First-principles data

compound	space group	theory	result	expt.
Fr2Li2P2S6	C2/m, No. 12	r2SCAN+rVV10 shifted to the HSE06 gap	principal index of refraction at λ = 589 nm with vibration direction 31° from c 2.01; refractive index at 589 nm for light polarized at 39° to a 2.06; index of refraction for b-polarized light (589 nm) 2.12	-
zinc diphosphide (ZnP2)	Pna2_1, No. 33	r2SCAN shifted to the HSE06 gap	real part of the refractive index for E ∥ a at 589 nm 3.14; index of refraction for b-polarized light (589 nm) 3.24; refractive index along the c axis at 589 nm 3.26	ZnP2 (P41212): refractive index 3.28 (single crystal, at 632.8 nm, in the basal plane, 293 K), refractive index 3.115 (single crystal, at 632.8 nm, along c, 293 K)
Pb3MgTa2O9	P-3m1, No. 164	r2SCAN shifted to the HSE06 gap + spin-orbit coupling	index of refraction at 589 nm for light polarized perpendicular to the c-axis 2.58; refractive index along the c axis at 589 nm 2.57	Pb3MgTa2O9 (cubic perovskite, Pm-3m): refractive index 2.475 (single crystal)
RaNiO2	Cmcm, No. 63	r2SCAN+U shifted to the HSE06 gap	real part of the refractive index for E ∥ a at 589 nm 2.18; index of refraction for b-polarized light (589 nm) 2.11; refractive index along the c axis at 589 nm 2.38	-
Cs3Ce2AcTe6	C2/m, No. 12	r2SCAN+rVV10 shifted to the HSE06 gap	index of refraction at 589 nm for light polarized perpendicular to the ab-plane 2.24; real part of the refractive index for E ∥ a at 589 nm 2.35; index of refraction for b-polarized light (589 nm) 2.35	-
aluminium thiophosphate (AlPS4)	P-42c, No. 112	r2SCAN+rVV10 shifted to the HSE06 gap	index of refraction at 589 nm for light polarized perpendicular to the c-axis 2.20; refractive index along the c axis at 589 nm 2.15	-
ThV2O7·2H2O	P-1, No. 2	r2SCAN shifted to the HSE06 gap	principal index of refraction at λ = 589 nm with vibration direction 37° from c 1.92; principal refractive index at 589 nm (51° from b) 1.96; refractive index at 589 nm for light polarized at 15° to a 2.03	-
BaAgNpO5	C2/c, No. 15	r2SCAN shifted to the HSE06 gap	refractive index at 589 nm for light polarized at 19° to a 2.21; principal index of refraction at λ = 589 nm with vibration direction 45° from c 2.32; index of refraction for b-polarized light (589 nm) 2.36	-
Ba3Cu2PuO9	C2/m, No. 12	r2SCAN shifted to the HSE06 gap	refractive index at 589 nm for light polarized at 6° to a 3.09; refractive index at 589 nm nearly normal to the ab plane 3.59; index of refraction for b-polarized light (589 nm) 4.57	-
Rb2ZnGe2O6	C222_1, No. 20	r2SCAN shifted to the HSE06 gap	real part of the refractive index for E ∥ a at 589 nm 1.69; index of refraction for b-polarized light (589 nm) 1.70; refractive index along the c axis at 589 nm 1.68	-
CsScH2As2O8	P2_1/c, No. 14	r2SCAN shifted to the HSE06 gap	principal index of refraction at λ = 589 nm with vibration direction 25° from c 1.70; index of refraction for b-polarized light (589 nm) 1.70; refractive index at 589 nm for light polarized at 31° to a 1.72	-
Gd(C2O4)Cl·3H2O	P2_1/c, No. 14	r2SCAN+rVV10 shifted to the HSE06 gap	index of refraction for b-polarized light (589 nm) 1.64; refractive index at 589 nm for light polarized at 11° to a 1.67; principal index of refraction at λ = 589 nm with vibration direction 14° from c 1.69	-
SrAlSb2	C2/c, No. 15	r2SCAN+rVV10 shifted to the HSE06 gap	principal index of refraction at λ = 589 nm with vibration direction 9° from c 3.78; index of refraction for b-polarized light (589 nm) 4.04; n(589 nm) nearly ⊥ bc 4.62	-
Sr4TaVO8	Cmmm, No. 65	r2SCAN+U shifted to the HSE06 gap	real part of the refractive index for E ∥ a at 589 nm 2.04; index of refraction for b-polarized light (589 nm) 2.02; refractive index along the c axis at 589 nm 2.05	-
CsLaSiS4	P2_1/m, No. 11	r2SCAN+rVV10 shifted to the HSE06 gap	principal index of refraction at λ = 589 nm with vibration direction 32° from c 2.20; index of refraction for b-polarized light (589 nm) 2.23; refractive index at 589 nm for light polarized at 12° to a 2.27	-
Ca2AlTiO5	Cc	r2SCAN+U shifted to the HSE06 gap	refractive index at 589 nm normal to the bc plane 1.86; index of refraction for b-polarized light (589 nm) 2.12; refractive index along the c axis at 589 nm 2.13	-
CaYbBr4	Cmmm, No. 65	r2SCAN shifted to the HSE06 gap + spin-orbit coupling	real part of the refractive index for E ∥ a at 589 nm 1.79; index of refraction for b-polarized light (589 nm) 1.81; refractive index along the c axis at 589 nm 1.85	-
CaMn5Br12	C2/m	r2SCAN+U+rVV10 shifted to the HSE06 gap	index of refraction at 589 nm for light polarized perpendicular to the ab-plane 1.93; real part of the refractive index for E ∥ a at 589 nm 1.98; index of refraction for b-polarized light (589 nm) 1.98	-
LaMg2MnN4	Pmn21	r2SCAN shifted to the HSE06 gap	real part of the refractive index for E ∥ a at 589 nm 2.90; index of refraction for b-polarized light (589 nm) 2.94; refractive index along the c axis at 589 nm 2.99	-
NaAuThSe3	Cmcm	r2SCAN+rVV10 shifted to the HSE06 gap	real part of the refractive index for E ∥ a at 589 nm 3.14; index of refraction for b-polarized light (589 nm) 2.90; refractive index along the c axis at 589 nm 2.99	-
Li4ZnFeO6	C2, No. 5	r2SCAN+U shifted to the HSE06 gap	principal refractive index at 589 nm (15° from b) 2.03; refractive index at 589 nm for light polarized at 40° to a 2.59; principal index of refraction at λ = 589 nm with vibration direction 24° from c 2.53	-
Cs2Sn2ICl5	Amm2, No. 38	r2SCAN+rVV10 shifted to the HSE06 gap	real part of the refractive index for E ∥ a at 589 nm 2.41; index of refraction for b-polarized light (589 nm) 2.83; refractive index along the c axis at 589 nm 2.21	-
Ca2AsAt	R-3m, No. 166	r2SCAN+rVV10 shifted to the HSE06 gap	index of refraction at 589 nm for light polarized perpendicular to the c-axis 2.87; refractive index along the c axis at 589 nm 2.79	-
Cr2P5O16	P2/c	r2SCAN+U shifted to the HSE06 gap	principal index of refraction at λ = 589 nm with vibration direction 29° from c 1.31; index of refraction for b-polarized light (589 nm) 1.59; refractive index at 589 nm for light polarized at 30° to a 1.80	-
CsHgNpS3	Cmcm, No. 63	r2SCAN+rVV10 shifted to the HSE06 gap	real part of the refractive index for E ∥ a at 589 nm 2.80; index of refraction for b-polarized light (589 nm) 2.28; refractive index along the c axis at 589 nm 2.56	-
AgHg3SbO6	R-3c, No. 167	r2SCAN shifted to the HSE06 gap	index of refraction at 589 nm for light polarized perpendicular to the c-axis 2.28; refractive index along the c axis at 589 nm 2.14	-
Sr4NiTaO8	Cmmm, No. 65	r2SCAN+U shifted to the HSE06 gap	real part of the refractive index for E ∥ a at 589 nm 2.31; index of refraction for b-polarized light (589 nm) 2.28; refractive index along the c axis at 589 nm 2.31	-
Ag3PS3	R3c, No. 161	r2SCAN shifted to the HSE06 gap	index of refraction at 589 nm for light polarized perpendicular to the c-axis 2.93; refractive index along the c axis at 589 nm 2.70	-
NaLiHfO3	C2/c, No. 15	r2SCAN shifted to the HSE06 gap	n(589 nm) nearly ⊥ bc 1.84; index of refraction for b-polarized light (589 nm) 1.85; principal index of refraction at λ = 589 nm with vibration direction 9° from c 1.90	-
Th2S5	Pbcn, No. 60	r2SCAN shifted to the HSE06 gap	real part of the refractive index for E ∥ a at 589 nm 3.64; index of refraction for b-polarized light (589 nm) 2.92; refractive index along the c axis at 589 nm 3.66	-
Sr2BiNbO6	P4mm	r2SCAN shifted to the HSE06 gap	index of refraction at 589 nm for light polarized perpendicular to the c-axis 2.18; refractive index along the c axis at 589 nm 2.24	-
BaY2S4	Cmcm, No. 63	r2SCAN+rVV10 shifted to the HSE06 gap	real part of the refractive index for E ∥ a at 589 nm 2.49; index of refraction for b-polarized light (589 nm) 2.46; refractive index along the c axis at 589 nm 2.46	-